* orthorhombic AuAg$_{12}$Sb$_3$ (Fmm2): PET-MAD-S 1.6 (machine-learned potential) bulk modulus B 87 GPa
* orthorhombic Ti$_2$OF$_5$ (Imm2): SevenNet-l3i5 (machine-learned potential) bulk modulus B 114 GPa
* Pt3Si (Pm-3m): DFT (PBEsol) bulk modulus B 262 GPa
* cubic GaPd (Pm$\bar{3}$m): hybrid DFT (HSE06) bulk modulus B 144 GPa
* rhombohedral Ga$_4$HgAs$_4$Se (R3m): PET-MAD-S 1.6+D3(BJ) (machine-learned potential) bulk modulus B 62 GPa
* tetragonal CuCsC$_2$ (P4$_2$/mmc): DFT (PBEsol) bulk modulus B 29 GPa
* tetragonal cadmium orthosilicate (Cd$_2$SiO$_4$) (I4/mmm): MACE-MPA-0 (machine-learned potential) bulk modulus B 166 GPa; vs experiment: Cd2SiO4 (Fddd): bulk modulus = 119.5 GPa (by diffraction, on a single crystal)
* LaRhSiP (P4/nmm): DFT (PBEsol) bulk modulus B 110 GPa
* tetragonal Pb$_4$CdSe$_5$ (I4/mmm), same cell size and shape as CdSn$_4$Se$_5$: DFT (PBEsol) bulk modulus B 72 GPa
* orthorhombic cadmium metaborate (CdB$_2$O$_4$) (Cccm): MACE-MPA-0 (machine-learned potential) bulk modulus B 117 GPa
* tetragonal InNiPd$_2$ (P4/mmm), same cell size and shape as Pd$_2$AuIn: hybrid DFT (HSE06) bulk modulus B 92 GPa
* hexagonal scandium monoantimonide (ScSb) (P6$_3$/mmc), starting from the NiAs-type structure: vdW-DF2 bulk modulus B 56 GPa; vs experiment: ScSb (Fm-3m): bulk modulus = 58 GPa
* cubic CdCu$_4$Sc (F$\bar{4}$3m): DFT (PBEsol) bulk modulus B 130 GPa
* rhombohedral Zn$_3$MgSeTe$_3$ (R3m), same cell size and shape as MgCd$_3$SeTe$_3$: PET-MAD-S 1.6+D3(BJ) (machine-learned potential) bulk modulus B 23 GPa
* tetragonal Mo$_3$W$_2$Ta (I4/mmm): DFT (PBEsol) bulk modulus B 283 GPa
* tetragonal CdCuAgSiS$_4$ (I$\bar{4}$): MACE-MPA-0 (machine-learned potential) bulk modulus B 61 GPa
* cubic perovskite NpBaO$_3$: DFT (PBEsol) bulk modulus B 131 GPa
* Eu2H3I (P-3m1): DFT (PBEsol) bulk modulus B 43 GPa
* tetragonal Ga$_4$Mo$_3$Mn (P4/mmm): PET-OMat-S (machine-learned potential) (remark: not the ground state) bulk modulus B 136 GPa
* NiPdTi2 (Pm): EAM (force field) (remark: doubtful) bulk modulus B 128 GPa
* trigonal Sn$_2$Ge$_{13}$Si (P3m1): PET-OMat-S (machine-learned potential) bulk modulus B 52 GPa
* V2CrMo (P4/mmm), on the lattice of V2CrMn: PET-OMat-S (machine-learned potential) bulk modulus B 344 GPa
* Fe2Rh5Si (Pbam): DFT (r2SCAN) bulk modulus B 236 GPa
* VW3 (Immm): SevenNet-l3i5 (machine-learned potential) bulk modulus B 294 GPa
* cubic SnMg$_6$SiNF (F$\bar{4}$3m): DFT (r2SCAN) bulk modulus B 71 GPa
* Cu5Co6Ga (Cmmm): DFT (PBEsol) bulk modulus B 192 GPa
* tetragonal InNa$_2$BO$_4$ (I$\bar{4}$): SevenNet-l3i5 (machine-learned potential) bulk modulus B 82 GPa
* orthorhombic Co$_2$NbB$_4$ (Immm): PET-OMat-S (machine-learned potential) bulk modulus B 285 GPa
* tetragonal NbTaO (P4mm): rVV10 bulk modulus B 218 GPa
* rhombohedral GaAsO$_3$ (R3m): DFT-LDA (remark: doubtful: the cell is unstable against strain in DFT) bulk modulus B 111 GPa
* tetragonal Pt$_5$Fe$_3$Mn$_2$ (P4/mmm), same cell size and shape as Mn$_2$Fe$_3$Ni$_5$: DFT (r2SCAN) (remark: doubtful: it relaxed to a cell whose proportions differ from the given one's by over 8%) bulk modulus B 488 GPa
* tetragonal AuIr$_5$ (P4/mmm): PET-OMAD-S (machine-learned potential) bulk modulus B 306 GPa